Simulation summary

As$_{2}$Au$_{2}$La (I4/mmm)
functional: r2SCAN
plasma frequency ω$_{p}$: 4.61 eV
root-mean-square Fermi velocity: 6.48 ×10⁵ m/s
product of electrical resistivity ρ and carrier mean free path λ: 15.9 ×10⁻¹⁶ Ω m²
ħω_p,min: 2.95 eV
maximum plasma frequency: 6.80 eV
resistivity–mean free path product along the best axis: 7.76 ×10⁻¹⁶ Ω m²

Co$_{3}$IrTi$_{4}$ (R$\bar{3}$m)
functional: r2SCAN
plasma frequency ω$_{p}$: 3.47 eV
root-mean-square Fermi velocity: 3.07 ×10⁵ m/s
product of electrical resistivity ρ and carrier mean free path λ: 13.8 ×10⁻¹⁶ Ω m²
ħω_p,min: 3.43 eV
maximum plasma frequency: 3.56 eV
resistivity–mean free path product along the best axis: 13.5 ×10⁻¹⁶ Ω m²

AgIn$_{6}$Sr (P4/mmm)
functional: r2SCAN
plasma frequency ω$_{p}$: 4.76 eV
root-mean-square Fermi velocity: 9.29 ×10⁵ m/s
product of electrical resistivity ρ and carrier mean free path λ: 21.2 ×10⁻¹⁶ Ω m²
ħω_p,min: 3.69 eV
maximum plasma frequency: 5.21 eV
resistivity–mean free path product along the best axis: 18.3 ×10⁻¹⁶ Ω m²

Bi$_{3}$Sc$_{4}$Se (Cmmm)
functional: r²SCAN+rVV10
plasma frequency ω$_{p}$: 3.30 eV
root-mean-square Fermi velocity: 5.63 ×10⁵ m/s
product of electrical resistivity ρ and carrier mean free path λ: 25.6 ×10⁻¹⁶ Ω m²
ħω_p,min: 3.19 eV
maximum plasma frequency: 3.42 eV
resistivity–mean free path product along the best axis: 24.1 ×10⁻¹⁶ Ω m²

Ir$_{4}$Sc$_{3}$Zn (R$\bar{3}$m)
functional: r2SCAN
plasma frequency ω$_{p}$: 5.82 eV
root-mean-square Fermi velocity: 7.88 ×10⁵ m/s
product of electrical resistivity ρ and carrier mean free path λ: 11.9 ×10⁻¹⁶ Ω m²
ħω_p,min: 5.73 eV
maximum plasma frequency: 5.99 eV
resistivity–mean free path product along the best axis: 11.3 ×10⁻¹⁶ Ω m²

Ni$_{4}$Sb$_{2}$Y (P4$_{2}$/mnm)
functional: r2SCAN
plasma frequency ω$_{p}$: 2.85 eV
root-mean-square Fermi velocity: 2.72 ×10⁵ m/s
product of electrical resistivity ρ and carrier mean free path λ: 18.5 ×10⁻¹⁶ Ω m²
ħω_p,min: 2.41 eV
maximum plasma frequency: 3.57 eV
resistivity–mean free path product along the best axis: 12.7 ×10⁻¹⁶ Ω m²

In$_{7}$Ni$_{4}$Y$_{3}$ (C2/m)
functional: r2SCAN
plasma frequency ω$_{p}$: 3.43 eV
root-mean-square Fermi velocity: 4.39 ×10⁵ m/s
product of electrical resistivity ρ and carrier mean free path λ: 19.5 ×10⁻¹⁶ Ω m²
ħω_p,min: 2.48 eV
maximum plasma frequency: 4.69 eV
resistivity–mean free path product along the best axis: 10.7 ×10⁻¹⁶ Ω m²

Fe$_{3}$Ni (P4/mmm)
functional: r2SCAN
plasma frequency ω$_{p}$: 6.51 eV
root-mean-square Fermi velocity: 4.99 ×10⁵ m/s
product of electrical resistivity ρ and carrier mean free path λ: 8.49 ×10⁻¹⁶ Ω m²
ħω_p,min: 6.49 eV
maximum plasma frequency: 6.55 eV
resistivity–mean free path product along the best axis: 7.89 ×10⁻¹⁶ Ω m²

Rh$_{2}$ScTi (P4/mmm)
functional: r2SCAN
plasma frequency ω$_{p}$: 4.64 eV
root-mean-square Fermi velocity: 4.31 ×10⁵ m/s
product of electrical resistivity ρ and carrier mean free path λ: 10.4 ×10⁻¹⁶ Ω m²
ħω_p,min: 3.84 eV
maximum plasma frequency: 5.94 eV
resistivity–mean free path product along the best axis: 6.70 ×10⁻¹⁶ Ω m²

CoGe$_{2}$Y (Cmcm)
functional: r2SCAN
plasma frequency ω$_{p}$: 4.62 eV
root-mean-square Fermi velocity: 5.82 ×10⁵ m/s
product of electrical resistivity ρ and carrier mean free path λ: 13.7 ×10⁻¹⁶ Ω m²
ħω_p,min: 2.71 eV
maximum plasma frequency: 5.65 eV
resistivity–mean free path product along the best axis: 9.34 ×10⁻¹⁶ Ω m²

Co (Im$\bar{3}$m)
functional: r2SCAN
plasma frequency ω$_{p}$: 8.86 eV
root-mean-square Fermi velocity: 5.98 ×10⁵ m/s
product of electrical resistivity ρ and carrier mean free path λ: 4.39 ×10⁻¹⁶ Ω m²
transport spin polarization: 25 %
expt.: Co (P63/mmc): plasma energy = 3.97 eV (Drude fit by eye to infrared optical constants), product of resistivity and mean free path = 12.2 10⁻¹⁶ Ω m² (film, by Fuchs' model, Fuchs-Sondheimer fit of resistivity against thickness)

Pd3Sn2 (Ibam)
functional: r2SCAN
plasma frequency ω$_{p}$: 4.74 eV
root-mean-square Fermi velocity: 6.15 ×10⁵ m/s
product of electrical resistivity ρ and carrier mean free path λ: 14.6 ×10⁻¹⁶ Ω m²
ħω_p,min: 4.27 eV
maximum plasma frequency: 5.10 eV
resistivity–mean free path product along the best axis: 13.2 ×10⁻¹⁶ Ω m²

Au2BiAs (R-3m)
functional: r2SCAN
plasma frequency ω$_{p}$: 7.30 eV
root-mean-square Fermi velocity: 10.5 ×10⁵ m/s
product of electrical resistivity ρ and carrier mean free path λ: 10.3 ×10⁻¹⁶ Ω m²
ħω_p,min: 6.26 eV
maximum plasma frequency: 7.76 eV
resistivity–mean free path product along the best axis: 9.17 ×10⁻¹⁶ Ω m²

AuMgTiZn (F$\bar{4}$3m)
functional: r2SCAN
plasma frequency ω$_{p}$: 4.20 eV
root-mean-square Fermi velocity: 4.61 ×10⁵ m/s
product of electrical resistivity ρ and carrier mean free path λ: 13.4 ×10⁻¹⁶ Ω m²

Ca$_{2}$Pt$_{3}$Si$_{4}$Zr (P$\bar{4}$m2)
functional: r2SCAN
plasma frequency ω$_{p}$: 3.70 eV
root-mean-square Fermi velocity: 5.37 ×10⁵ m/s
product of electrical resistivity ρ and carrier mean free path λ: 19.8 ×10⁻¹⁶ Ω m²
ħω_p,min: 1.85 eV
maximum plasma frequency: 4.33 eV
resistivity–mean free path product along the best axis: 14.7 ×10⁻¹⁶ Ω m²

AuPd$_{4}$Sc (Cmmm)
functional: r2SCAN
plasma frequency ω$_{p}$: 4.18 eV
root-mean-square Fermi velocity: 6.09 ×10⁵ m/s
product of electrical resistivity ρ and carrier mean free path λ: 18.8 ×10⁻¹⁶ Ω m²
ħω_p,min: 3.95 eV
maximum plasma frequency: 4.33 eV
resistivity–mean free path product along the best axis: 17.1 ×10⁻¹⁶ Ω m²